First-principles data

In experiments on unstrained BaSe (Fm-3m), the volume is 35.94 Å³/atom (diffraction). We ran GGA-PBEsol on rock-salt barium selenide in Fm-3m, no. 225 (-0.75% isotropic strain within the (001) plane) and found that its atomic volume is 34.8 Å³ per atom. When CdMgTe2 in P3m1, no. 156 is calculated with DFT-LDA, the atomic volume is 32.4 Å³ per atom. When TiSi2C3 in P3m1, no. 156 (-0.75% isotropic strain within the (0001) plane) is calculated with GGA-PBEsol, the atomic volume is 11.1 Å³ per atom. When chalcopyrite LiInTe2 in I-42d is calculated with GGA-PBEsol, the atomic volume is 32.4 Å³ per atom. As measured, Zn (P63/mmc) has a volume of 15.21 Å³/atom (diffraction). We ran r²SCAN on hcp Zn in P63/mmc and found that its atomic volume is 14.2 Å³ per atom. Experimentally, PdMg (Pm-3m) has a volume of 15.19 Å³/atom (diffraction). When CsCl-type PdMg in Pm-3m is calculated with GGA-PBEsol, the atomic volume is 15.5 Å³ per atom. When LaS (Fm-3m) is measured, the volume is 25.08 Å³/atom (diffraction). We ran r²SCAN on rock-salt lanthanum monosulfide and found that its atomic volume is 25.5 Å³ per atom. Experiment gives unstrained HfPtSi (Pnma) a volume of 15.91 Å³/atom (diffraction). We ran vdW-DF-cx on HfPtSi in F-43m (-1.5% biaxial strain in the (111) plane) and found that its atomic volume is 18.3 Å³ per atom. We ran vdW-DF on collapsed tetragonal Ca122 and found that its atomic volume is 17.7 Å³ per atom. We ran revPBE on Ag2Au in R-3m and found that its atomic volume is 18.5 Å³ per atom. We ran AM05 on IrRuGeSi in P4mm, no. 99 and found that its atomic volume is 13.3 Å³ per atom. When AlGaP2 in P3m1, no. 156 is calculated with GFN1-xTB (tight binding), the atomic volume is 21.9 Å³ per atom. In experiments on unstrained Na2S (Fm-3m), the volume is 23.39 Å³/atom (diffraction). When cubic sodium sulphide (-1.5% isotropic strain within the (110) plane) is calculated with DFT-LDA, the atomic volume is 21.4 Å³ per atom. When ReTa in P4/nmm, no. 129 is calculated with PET-OMAD-S (machine-learned potential), the atomic volume is 16.0 Å³ per atom. Experimentally, unstrained Cu (Fm-3m) has a volume of 11.60 Å³/atom (diffraction). When copper in Fm-3m, no. 225 (-1.6% isotropic strain within the (001) plane) is calculated with RPBE, the atomic volume is 12.3 Å³ per atom. We ran r²SCAN on NbTiC in P3m1, no. 156 and found that its atomic volume is 13.5 Å³ per atom. In experiments on Li (Im-3m), the volume is 21.05 Å³/atom (20 K, diffraction). We ran optB88-vdW on Li in Im-3m and found that its atomic volume is 19.8 Å³ per atom. We ran GGA-PBEsol on titanium dibromide in Fm-3m, no. 225 and found that its atomic volume is 23.0 Å³ per atom. When AlInPAs in P3m1, no. 156 (-0.75% isotropic strain within the (0001) plane) is calculated with GGA-PBEsol, the atomic volume is 23.8 Å³ per atom. As measured, PdO (P42/mmc) at ambient pressure has a volume of 12.23 Å³/atom (diffraction). We ran RPBE on tetragonal palladium(II) oxide in P42/mmc, no. 131 (at 10 GPa) and found that its atomic volume is 12.5 Å³ per atom. When NiTiGe half-Heusler (at 6 GPa) is calculated with DFT-LDA, the atomic volume is 13.7 Å³ per atom. We ran GFN1-xTB (tight binding) on luzonite Ga3AlAs4 and found that its atomic volume is 23.4 Å³ per atom. We ran GGA-PBE on Ta2Si in I4/mcm (+1% biaxial strain in the (110) plane) and found that its atomic volume is 16.5 Å³ per atom. In experiments on SiC (F-43m), the volume is 10.35 Å³/atom (diffraction). When 3C-silicon carbide is calculated with r²SCAN, the atomic volume is 10.4 Å³ per atom.